compound & space group & case & method & remark & result & experiment \\
\hline
Mg3Sb2 (trimagnesium diantimonide) & P-3m1 & - & BLYP & - & volume 27.8 Å³/atom & volume = 26.18 Å³/atom (diffraction) \\
Ga3Nd3Ge2O10S3 & P-62c & on the r2SCAN structure & G0W0@HSE06 & 4f levels left out & calculated band gap 5.68 eV & - \\